orthorhombic C8 Sr1 in #70 by DFT (r2SCAN) -> average QTAIM atomic volume of Sr 22.7 Å3, average QTAIM atomic volume of C 10.0 Å3
CrB-type ZrCo by DFT (r2SCAN) -> formation enthalpy -0.21 eV atom⁻¹ [expt.: ZrCo (Pm-3m): formation enthalpy = -71.6 kJ/mol (298 K, direct synthesis calorimetry)]
hexagonal Al3 Cu1 Pd2 Zr3 in #189 by DFT (r2SCAN) (remark: metallic, and in good metals electrons carry most of the heat) -> Pugh's ductility index (B/G) 2.94, speed of sound (longitudinal) 5.52 km/s, shear wave velocity 2.67 km/s, mean acoustic wave velocity 3.00 km/s, Debye temperature θ<sub>D</sub> 345 K, κ<sub>min</sub> 0.90 W m-1 K-1
tetragonal Ag1 Ba1 Se2 in #123 by r2SCAN+rVV10 -> occupation n_4d per Ag atom 9.7, band center ε_4d − E<sub>F</sub> of occupied Ag states -4.11 eV, occupation n_5p per Ba atom 6.0, band center ε_5p − E<sub>F</sub> of occupied Ba states -12.31 eV, occupation n_4p per Se atom 5.1, band center ε_4p − E<sub>F</sub> of occupied Se states -1.80 eV
monoclinic As1 Cd1 I3 Zn2 in #6 by r2SCAN+rVV10 -> average Bader charge of Cd 0.68 e, average Bader charge of Zn 0.69 e, average Bader charge of As -0.74 e, average Bader charge of I -0.44 e
AcCrO3 in Pm-3m by hybrid DFT (HSE06) -> highest Cr on-site moment magnitude within atom-centered spheres 2.39 μ_B
La6Co2N in C2/m by r2SCAN+rVV10 -> on-site magnetic moment m_Co 0.07 μ_B
monoclinic Ba1 Cl8 Na2 Pu1 in #10 by r2SCAN+U -> average QTAIM atomic volume of Na 10.1 Å3, average QTAIM atomic volume of Ba 28.1 Å3, average QTAIM atomic volume of Pu 18.1 Å3, average QTAIM atomic volume of Cl 36.2 Å3
rhombohedral Pt2 Ru1 Sn4 in #166 by DFT (r2SCAN) -> reflectance at a wavelength of 450 nm 54 %, reflectance at a wavelength of 550 nm 50 %, reflectance at a wavelength of 633 nm 50 %, reflectance at a wavelength of 650 nm 50 %
tetragonal Ac1 O7 Ta2 Tl1 in #123 by DFT (r2SCAN) -> density-of-states mass of conduction electrons 1.5 m₀, effective density of states at the conduction band edge at room temperature 4.6e+19 cm⁻³, CB1–CB2 separation 0.03 eV, hole effective mass m<sub>h</sub>* 2.0 m₀, m<sub>dh</sub>* 6.0 m₀, effective valence band density of states (300 K) 3.7e+20 cm⁻³
cubic Lu1 Na1 O8 Pd6 in #200 by DFT (r2SCAN) -> 11 component of the elastic stiffness tensor in Voigt notation 293 GPa, 12 component of the elastic stiffness tensor in Voigt notation 127 GPa, 44 component of the elastic stiffness tensor in Voigt notation 37.3 GPa
hexagonal Cd1 Te1 in #181 by r2SCAN+rVV10 -> 11 component of the elastic stiffness tensor in Voigt notation 68.3 GPa, 12 component of the elastic stiffness tensor in Voigt notation 31.8 GPa, 13 component of the elastic stiffness tensor in Voigt notation 39.4 GPa, 33 component of the elastic stiffness tensor in Voigt notation 78.4 GPa, 44 component of the elastic stiffness tensor in Voigt notation 19.9 GPa
trigonal Ba1 Mn1 Na2 O8 P2 in #164 by r2SCAN+U -> V<sub>zz</sub>(Na) -0.23 ×10²¹ V/m², (V<sub>xx</sub> − V<sub>yy</sub>)/V<sub>zz</sub> at the Na site 0.00, abs(C<sub>Q</sub>) for Na 0.571 MHz, max. NQR freq. (Na) 0.285 MHz, V<sub>zz</sub>(Ba) -13.1 ×10²¹ V/m², (V<sub>xx</sub> − V<sub>yy</sub>)/V<sub>zz</sub> at the Ba site 0.00
Hg(ClO3)(OH) in Pbcm by r2SCAN+rVV10 shifted to the HSE06 gap -> refractive index n<sub>a</sub> at 589 nm 1.80, refractive index at 589 nm for light polarized along b 1.75, refractive index for 589 nm light polarised parallel to the c-axis 1.92
hexagonal Au1 Ca2 P2 Pd1 in #187 by DFT (r2SCAN) -> luminous transmittance of a 10 nm thick film 40 %, width of the energy range where the principal components of Re ε differ in sign 0.43 eV, ⟨ε<sub>2</sub>^inter⟩ (800–2500 nm) 10
cubic Er1 H1 O1 in #216 by DFT (r2SCAN) (remark: 4f levels left out) -> E_above_hull 0.0 meV atom⁻¹, ρ<sub>calc</sub> 8.71 g/cc
Co2PoO3Cl2 in P21/m by r2SCAN+U+rVV10 shifted to the HSE06 gap -> refractive index for 589 nm light polarised parallel to the c-axis 2.07, refractive index at 589 nm for light polarized along b 2.10, RI (589 nm, ⊥ bc plane) 2.19
tetragonal Al1 Ge1 Pt5 in #123 by DFT (r2SCAN) -> interband imaginary permittivity ε″ at 0.5 eV 30, interband imaginary permittivity ε″ at 0.75 eV 22, interband imaginary permittivity ε″ at 1 eV 19, interband imaginary permittivity ε″ at 1.25 eV 25, interband imaginary permittivity ε″ at 1.5 eV 44, interband imaginary permittivity ε″ at 2 eV 32
tetragonal Al1 Cr4 V5 in #123 by DFT (r2SCAN) -> formation enthalpy -0.03 eV atom⁻¹
triclinic NaCmBr<sub>4</sub> in #2 by hybrid DFT (HSE06) -> calculated band-gap energy 4.82 eV
tetragonal Ga4 La2 Rh1 Zn3 in #115 by DFT (r2SCAN) -> reflectance at a wavelength of 450 nm 52 %, reflectance at a wavelength of 550 nm 58 %, reflectance at a wavelength of 633 nm 61 %, reflectance at a wavelength of 650 nm 61 %
monoclinic C<sub>12</sub>H<sub>8</sub>N<sub>4</sub>S<sub>4</sub>Zn in #15 by hybrid DFT (HSE06) -> calculated minimum vertical gap between the valence and conduction bands 3.77 eV, calculated electronic band gap E<sub>g</sub> with SOC included 3.75 eV
hexagonal Cs1 I3 V1 in #194 by r2SCAN+U+rVV10 shifted to the HSE06 gap -> zero-frequency electronic refractive index 1.98, ion-clamped dielectric constant 3.91, refractive index n (λ = 589 nm) 2.03, long-wavelength birefringence 0.026, refractive-index anisotropy at 589 nm 0.031, reciprocal dispersive power 24
monoclinic Al1 Na3 S3 in #14 by DFT (r2SCAN) -> hole effective mass along a direction 17° from [10−1] 2.3 m₀, hole effective mass along a direction 24° from [101] 4.0 m₀, hole mass along the b-axis 6.0 m₀
orthorhombic Cd1 O2 Zn1 in #31 by r2SCAN shifted to the HSE06 gap -> zero-frequency electronic refractive index 2.19, ion-clamped dielectric constant 4.79, refractive index n (λ = 589 nm) 2.23, long-wavelength birefringence 0.057, refractive-index anisotropy at 589 nm 0.058, direct absorption onset at α = 1 μm⁻¹ 1.48 eV
tetragonal Co2 Fe1 Ge1 in #123 by DFT (r2SCAN) -> average QTAIM atomic volume of Co 11.5 Å3, average QTAIM atomic volume of Fe 10.7 Å3, average QTAIM atomic volume of Ge 13.4 Å3
NiIr3 in Pmmm by DFT (r2SCAN) -> V<sub>zz</sub>(Ni) -2.69 ×10²¹ V/m², (V<sub>xx</sub> − V<sub>yy</sub>)/V<sub>zz</sub> at the Ni site 0.32, abs(C<sub>Q</sub>) for Ni 10.5 MHz, max. NQR freq. (Ni) 5.35 MHz
Ag2(BF4)F2 in Pmc21 by DFT (r2SCAN) -> occupation n_4d per Ag atom 9.6, band center ε_4d − E<sub>F</sub> of occupied Ag states -2.04 eV, occupation n_2p per B atom 0.8, band center ε_2p − E<sub>F</sub> of occupied B states -7.12 eV, occupation n_2p per F atom 5.6, band center ε_2p − E<sub>F</sub> of occupied F states -4.65 eV
monoclinic O6 Pt1 Rb2 Se2 in #12 by r2SCAN + SOC -> magnitude of the valence-band spin splitting 0.00 meV, valence-band linear Rashba/Dresselhaus spin-splitting coefficient 0.00 eV Å, CB spin splitting 0.00 meV, k-linear conduction-band spin-splitting coefficient 0.00 eV Å
tetragonal Ca1 In2 Sc1 in #123 by DFT (r2SCAN) -> average Bader charge of Ca 1.26 e, average Bader charge of Sc 1.31 e, average Bader charge of In -1.29 e
V5Ru6Zn in Cmmm by DFT (r2SCAN) -> total magnetic moment per atom 0.18 μB per atom
triclinic Cl5 Mo1 in #2 by r2SCAN+U+rVV10 -> conduction-band effective mass 3.10 m₀